[r2SCAN] CuI, neutral I-on-Cu antisite in a sheet, 36-atom cell (remark: doubtful: a label or description may not fit the structure that was computed): work function = 5.10 eV
[LDA] (101̄0) AgAl₅ surface [P3̄m1], 12.4 Å slab (remark: doubtful: it includes the strain energy of another functional's geometry): surface energy = 1.08 J/m2
[TASK] Hf₄ZrS₁₀ [C2/m], substitutional As on the S site (site 1 of 5), x_As = 5% (remark: doubtful): net spin moment of the cell = 0.333 μB, largest spin moment on one atom = 0.083 μB
[WC] TiCuSb [I4/mmm], (001) surface, 13.4 Å film: density of states within about 0.2 eV of the Fermi level = 0.720 states/eV per atom
[PBEsol] Ca₂Cu₃Ge [P6₃/mmc], substitutional Sn on the Ge site, 1 of 6 replaced: density of states within about 0.4 eV of the Fermi level = 0.409 states/eV per atom
[r2SCAN] L12 Ni₃Fe: density of states within about 0.4 eV of the Fermi level = 0.603 states/eV per atom, spin polarisation near the Fermi level = -60.24 %, largest spin moment on one atom = 3.210 μB [measured: ordered moment 2.97 μB (for Fe, neutron diffraction)]
[r2SCAN+D3(BJ)+SOC] Hf3Zr2S4Se6 [Cm], sheet, 1 layer: hole mass (harmonic mean over directions) = 0.208 m_e
[PET-OMat-S (machine-learned potential)] (100) InP surface [P4₂/mnm], 17.9 Å slab: surface energy = 0.38 J/m2 [measured: InP (F-43m): surface energy 0.86 J/m² ((110) face, fracture surface energy)]
[PBEsol] InGaAl₈P₈Sb₂ [C2]: electron effective mass = 0.37 m_e
[r2SCAN] La₅NO₂Se₂S₂ [C2/m]: mean distance from S to its 3 nearest neighbours = 2.946 Å, mean distance from Se to its 3 nearest neighbours = 3.083 Å
[PBEsol] Pt₃NiO₈ [R3̄m], two-dimensional crystal, thickness of 2 layers: hole mass (harmonic mean over directions) = 4.870 m_e
[LDA] Na₂LiCoH₆ [P3̄m1]: electron effective mass = 0.68 m_e
[HSE06] Ti₄Co₇Ge₆ [Im3̄m], substitutional W on the Ge site, 1 of 12 replaced (remark: doubtful: it includes the strain energy of another functional's geometry): substitution energy = 1.32 eV
[rVV10] HfSn₃S₇Te [P3m1]: density of states within about 0.4 eV of the Fermi level = 0.219 states/eV per atom
[HSE06] PbAt₂ [P6₃mc], two-dimensional crystal, number of layers: 1 (remark: doubtful: it includes the strain energy of another functional's geometry): formation energy = -0.95 eV/atom
[HSE12s] (010) Fe₃B surface [Pnma], 6.5 Å slab (remark: doubtful: it includes the strain energy of another functional's geometry): surface energy = 2.03 J/m2
[SCAN+rVV10] Ti₁₀Ge₃Si₃ [Amm2], substitutional Sb on the Si site (site 2 of 2), 1 of 6 replaced (remark: doubtful: it includes the strain energy of another functional's geometry): substitution energy = 0.78 eV
[PBEsol] Ba₂YS₃, slab cut parallel to the (101̄0) plane, around 14 Å in thickness, indices relative to the ordered structure's axes, outermost Ba exchanged for Pb: computed band gap = 0.00 eV
[HSE06] LaPtAs [P6̄m2]: density of states within about 0.2 eV of the Fermi level = 0.229 states/eV per atom, mean Fermi velocity = 4.612 10⁵ m/s
[r2SCAN] (100) HgTl₄S₂ surface [P1̄], 11.6 Å slab: electron affinity = 3.11 eV
[LDA] montroydite (HgO): computed widest gap near the Fermi level = 1.220 eV, computed gap between filled and empty levels = 1.220 eV [measured: band gap 2.2 eV (at an unstated temperature)]
[HSE06] WAl₁₂ [Im3̄], substitutional Cd on the W site, 1 of 4 replaced (remark: doubtful): density of states within about 0.4 eV of the Fermi level = 0.242 states/eV per atom
[HSE06] BaCa₂Au₂ [Cmc2₁], neutral Ca-site vacancy (4-fold site), 30 atoms per supercell: density of states within about 0.4 eV of the Fermi level = 0.599 states/eV per atom
[r2SCAN+D3(BJ)-ATM] lithium niobate-type ZnGeO₃, substitutional Rh on the Ge site, 1 of 8 replaced: substitution energy = 3.35 eV